Simulation summary

Formula, Symmetry, System, Theory, Remark, Result, experiment
2H-MoTe₂, "P6₃/mmc, #194", -, rev-vdW-DF2, -, E_f -0.25 eV per atom, "MoTe2 (P21/m): formation enthalpy = -84 kJ/mol (powder, 298.15 K, quoted from O'Hare and Hope)"
Ga₃AsO₆, "Pm, #6", -, HSE06, -, calculated Eg (direct) 4.34 eV, -
PbCdPt, "F4̄3m, #216", -, r²SCAN, -, V/N 23.5 A^3/atom, -
SnMgSb₂Br₄, "P3m1, #156", -, "a calculation of effective masses (r2SCAN on HSE06+D3's structure, without spin-orbit coupling)", -, mh* along the lightest direction 0.30 mₑ; hole effective mass in the heaviest direction 19.56 mₑ; VB1–VB2 splitting at the VBM 0.00 eV; minimum energy separation to the next conduction band for states near the CBM 0.66 eV; smallest separation ΔE_min to the next band for near-edge hole states 0.00 eV, -
IrTh₂Ge₂, "C2/m, #12", -, r²SCAN, -, V/N 23.5 A^3/atom, -
Au₃Cs, "R3̄m, #166", "wavelength: 633, thickness: 10", PBEsol, -, smallest principal value of ħω_p 2.28 eV; ratio of the second-largest to the largest principal plasma energy 1; reflectance at 633 nm 51 %; plasmonic FOM (−Re ε/Im ε) at 633 nm 0.87; CIE L* 77; a* value -5, -
RhP₃, "R3̄c, #167", -, r²SCAN, -, E_f 0.01 eV per atom, -
NbCa₂O₃N, "P2₁2₁2₁, #19", -, r2SCAN+rVV10, -, E_f -2.78 eV per atom, -
Ca2PdIn, Fm-3m, "wavelength: 633, thickness: 10", PBE, -, smallest principal value of ħω_p 5.91 eV; reflectance at 633 nm 41 %; plasmonic FOM (−Re ε/Im ε) at 633 nm 0.43; CIE L* 66; a* value 5; color coordinate b* -10, -
V₂PN, "P6₃/mmc, #194", -, r²SCAN, -, magnetic moment 0.00 Bohr magnetons per atom, -
beta-SnS, -, -, "r2SCAN, averaged at 300 K", -, average effective mass of holes 0.11 mₑ, "SnS (orthorhombic, Pnma): hole mass = 0.95 m_e (density-of-states)"
Heusler LiPd2Ga, Fm-3m, -, PBEsol, -, V/N 13.3 A^3/atom, -
Zn₂GeO₄, "I4̄2d, #122", -, r²SCAN, -, magnetic moment 0.00 Bohr magnetons per atom, -
Ge₂TeI₂, "R3̄m, #166", -, HSE06+D3, -, energy relative to competing phases 27 meV/atom, -
NO₂H₄F₅, "I4̄, #82", -, optB86b-vdW, -, magnetic moment 0.00 Bohr magnetons per atom, -
PdY₅Te₄, "I4/m, #87", -, r²SCAN, the magnetic order is undecided, magnetic moment 0.06 Bohr magnetons per atom, -
β-SbO2, C2/c, -, HSE06, without LO-TO splitting, highest phonon wavenumber at q = 0 (without LO–TO splitting) 828 1/cm, -
Zr4PtCu, I422, -, r²SCAN, -, magnetic moment 0.00 Bohr magnetons per atom, -
TcMgP, "P4/nmm, #129", -, "r2SCAN, at 300 K with vibrations", -, vibrationally corrected r²SCAN volume at 300 K 16.29 A^3/atom, -
WNb₃ScSe₈, "P6₃/mmc, #194", -, r²SCAN, -, clamped-ion dielectric permittivity ε(∞) 14.56; lowest optical phonon frequency 39 1/cm; highest zone-centre vibrational frequency including the LO shift 333 1/cm; maximum principal refractive index n_max 4.13; ⟨Z*⟩(W) -1.35 e, -
NbCsN₂, "Fd3̄m, #227", -, HSE06, -, E_f -0.85 eV per atom, -
NpS₂, "Fm3̄m, #225", -, r²SCAN, -, V/N 22.8 A^3/atom, -
CsInH4, R3m, -, r²SCAN, -, magnetic moment 0.00 Bohr magnetons per atom, -
Sn₂CuTl₃Se₃S₃, "P6₃, #173", -, r²SCAN, -, magnetic moment 0.00 Bohr magnetons per atom, -